First-principles data

* Ga4NP3 [P3m1, No. 156], at a pressure of 3 GPa: DFT-r2SCAN lattice constant a 3.658 Å, lattice constant c 12.05 Å, density 4.587 g/cm³, mean distance to the nearest neighbour 2.185 Å, shortest distance from Ga to its first shell of neighbours 1.950 Å, longest distance from Ga to its first shell of neighbours 2.337 Å
* Na3TaF8 (sodium octafluorotantalate) [C2/c, No. 15], (100)-plane biaxial strain: -2%: DFT-r2SCAN lattice constant a 11.50 Å, lattice constant b 5.209 Å, lattice constant c 10.84 Å, density 4.723 g/cm³, mean distance to the nearest neighbour 2.060 Å, shortest distance from F to its first shell of neighbours 1.978 Å [experiment: Na3TaF8 (C2/c): a = 11.52, b = 5.38, c = 11.21 Å (X-ray diffraction, on the paper's own axes)]
* Ti5Cu3 [P4/mmm, No. 123]: DFT-PBEsol lattice constant a 2.873 Å, lattice constant c 14.15 Å, density 6.114 g/cm³, mean distance to the nearest neighbour 2.666 Å
* Fe2AsI [R3m, No. 160], at a pressure of 4.5 GPa: rev-vdW-DF2 lattice constant a 3.593 Å, lattice constant c 19.79 Å, density 7.060 g/cm³, mean distance to the nearest neighbour 2.369 Å, shortest distance from As to its first shell of neighbours 2.308 Å, longest distance from As to its first shell of neighbours 2.402 Å
* Ga4Al2PSb5 [P3m1, No. 156], +1.5% uniaxial strain parallel to [1-100]: DFT-r2SCAN lattice constant a 4.293 Å, lattice constant c 21.03 Å, density 4.858 g/cm³, mean distance to the nearest neighbour 2.585 Å, shortest distance from Sb to its first shell of neighbours 2.628 Å, longest distance from Sb to its first shell of neighbours 2.686 Å
* ordered Mg1.5Zn0.5SnO3 [P4mm, No. 99], at a pressure of 3 GPa: HSE06+D3 lattice constant a 3.850 Å, lattice constant c 11.78 Å, density 4.487 g/cm³, mean distance to the nearest neighbour 2.010 Å, shortest distance from O to its first shell of neighbours 1.926 Å, longest distance from O to its first shell of neighbours 2.194 Å
* Gd2B3C2 [Cmmm, No. 65], +1.5% uniaxial strain parallel to [001]: DFT-PBEsol lattice constant a 3.363 Å, lattice constant b 13.64 Å, lattice constant c 3.720 Å, density 7.220 g/cm³, mean distance to the nearest neighbour 1.780 Å, shortest distance from C to its first shell of neighbours 1.440 Å
* Ni6CuAgAl4 [I4/mmm, No. 139]: DFT-r2SCAN lattice constant a 4.002 Å, lattice constant c 17.88 Å, density 7.324 g/cm³, mean distance to the nearest neighbour 2.457 Å
* C28H18N6 [P-1], at 1.5 GPa: rVV10 lattice constant a 6.632 Å, lattice constant b 8.286 Å, lattice constant c 9.584 Å, density 1.560 g/cm³, mean distance to the nearest neighbour 1.168 Å, shortest distance from C to its first shell of neighbours 1.084 Å [experiment: C28H18N6 (P-1): a = 7.045, c = 9.768 Å (single crystal, 273 K, single-crystal X-ray diffraction, on the paper's own axes)]
* ZrSn2S2Se4 [Cm], at 4 GPa: HSE06+D3 lattice constant a 13.38 Å, lattice constant b 3.686 Å, lattice constant c 8.509 Å, density 5.742 g/cm³, mean distance to the nearest neighbour 2.595 Å, shortest distance from S to its first shell of neighbours 2.532 Å
* Mg2PN3 [Cmc21], +0.75% uniaxial strain along [001]: DFT-HSE06 lattice constant a 9.686 Å, lattice constant b 5.628 Å, lattice constant c 4.728 Å, density 3.134 g/cm³, mean distance to the nearest neighbour 1.774 Å, shortest distance from Mg to its first shell of neighbours 2.068 Å [experiment: Mg2PN3 (Cmc21): a = 9.705 Å (powder X-ray diffraction, on the paper's own axes)]
* Zr4PdPt3Ge4 [Pm]: DFT-r2SCAN lattice constant a 6.696 Å, lattice constant b 3.983 Å, lattice constant c 7.705 Å, density 10.89 g/cm³, mean distance to the nearest neighbour 2.619 Å, β of the conventional cell 90.17 °